Compound & Symmetry & Method & Remark & Result & lab value \\
\hline
Al₂InMgSr & Imm2 & DFT-r2SCAN & metallic, and in good metals electrons carry most of the heat & electronic thermal conductivity by Wiedemann Franz at 300 K 48 W/(m K); bulk over shear modulus 1.30; longitudinal sound speed 5.13 km/s; transverse sound speed 3.16 km/s; mean sound speed 3.48 km/s; Debye temperature 355 K; minimum lattice thermal conductivity 0.75 W/(m K) & - \\
AlGaNi₄Ti₂ & P3̄m1 & DFT-r2SCAN & - & formation energy -0.54 eV/atom & - \\
Ag₄IBr₃ & I4̄2m & DFT-HSE06 & - & theoretical band gap 2.39 eV & AgBr0.75I0.25 (alloy, Fm-3m): band gap 2.45 eV (4.2 K, analysis of the indirect optical absorption edge) \\
Cr₄InNiS₈ & F4̄3m & DFT-r2SCAN & - & elastic constant (C11) 138 GPa; elastic constant (C12) 64.3 GPa; elastic constant (C44) 44.5 GPa & - \\
CuRhF5 & C2/c & r2SCAN+rVV10 & - & bulk over shear modulus 2.06; longitudinal sound speed 3.45 km/s; transverse sound speed 1.87 km/s; mean sound speed 2.09 km/s; Debye temperature 269 K; minimum lattice thermal conductivity 0.75 W/(m K) & - \\
AcAsO & Cmcm & DFT-r2SCAN & - & nearest neighbours (As–As) 2.46 Å; nearest neighbours (Ac–O) 2.47 Å & - \\
PuCe₂K₃Te₆ & C2/m & r2SCAN+rVV10 & - & energy above hull 0.0 meV/atom; cohesive energy 4.11 eV/atom; density 5.22 g/cm³; formation energy with spin-orbit coupling -1.583 eV/atom & - \\
Zn₃Ag₂Pd & P4/mmm & DFT-r2SCAN & - & nearest neighbours (Pd–Zn) 2.61 Å; nearest neighbours (Ag–Zn) 2.73 Å & - \\
MoSnO₂ & P2/c & r2SCAN+U & - & sizes of spin moments (with spin-orbit coupling, Mo) 1.77 μB & - \\
RuU₂C₂ & I4/mmm & DFT-r2SCAN & - & unscreened plasma energy of free electrons 2.90 eV; least unscreened plasma energy over polarisations 0.65 eV; lowest plasmon 17.17 eV; sunlight absorbed by an opaque piece 42 %; daylight through a 10 nm film 20 %; width of hyperbolic range 0.00 eV & - \\
Y2MgPt4Al3 & P-4m2 & DFT-r2SCAN & - & absorption of a small sphere in water (400 to 700 nm) 26 μm²/μm³; absorption of a small sphere in water (700 to 1350 nm) 5.2 μm²/μm³ & - \\
YB₂C & P4₂/mbc & DFT-r2SCAN & - & bulk modulus 184 GPa & - \\
Ag6I5Cl & P3m1 & r2SCAN+rVV10 & - & theoretical least direct gap with spin-orbit coupling 1.35 eV & - \\
Mg₂CuCl₆ & C2/m & r2SCAN+rVV10 & - & nearest neighbours (Cu–Cl) 2.30 Å; nearest neighbours (Mg–Cl) 2.41 Å & - \\
Zr₄Hf₃MgN₈ & R3̄m & DFT-r2SCAN & - & volume 11.7 Å³/atom & - \\
CaSc2Ru & P4/mmm & DFT-r2SCAN & - & interband ε2 (0.5 eV) 35; interband ε2 (0.75 eV) 16; interband ε2 (1 eV) 25; interband ε2 (1.25 eV) 19; interband ε2 (1.5 eV) 17; interband ε2 (2 eV) 13 & - \\
C₆H₅BKN₃ & P1̄ & r2SCAN+rVV10 & - & bulk modulus 10 GPa & - \\
BaTeO₃ & P2₁/c & DFT-r2SCAN & - & theoretical least direct gap with spin-orbit coupling 4.29 eV & smallest direct gap 4.3 eV (powder, diffuse reflectance) \\
OsCr₂TlO₈ & Cmmm & r2SCAN+U & - & sizes of spin moments (with spin-orbit coupling, Cr) 2.26 μB; sizes of spin moments (with spin-orbit coupling, Os) 0.22 μB & - \\
Zn₄Y₃Ge₄ & Immm & DFT-r2SCAN & - & electrons per atom (filled shells, Ge 4p) 3.6; band centre from the Fermi level (filled shells, Ge 4p) -3.51 eV & - \\
BiAcCs₂S₄ & P2/m & r2SCAN+rVV10 & - & mean Bader basin volume (Cs) 37.6 Å³; mean Bader basin volume (Bi) 23.4 Å³; mean Bader basin volume (Ac) 24.9 Å³; mean Bader basin volume (S) 33.8 Å³ & - \\
NbHf & P4/nmm & DFT-r2SCAN & - & states at the Fermi level 1.40 per eV per atom & - \\
double perovskite GdSr₂SbO₆ & - & DFT-r2SCAN & - & mean Bader basin volume (Sr) 16.7 Å³; mean Bader basin volume (Gd) 14.0 Å³; mean Bader basin volume (Sb) 8.9 Å³; mean Bader basin volume (O) 14.5 Å³ & - \\
SrRhGe2 & Cmcm & DFT-r2SCAN & - & elastic constant (C44) 39.4 GPa; elastic constant (C55) 23.6 GPa; elastic constant (C66) 29.3 GPa & - \\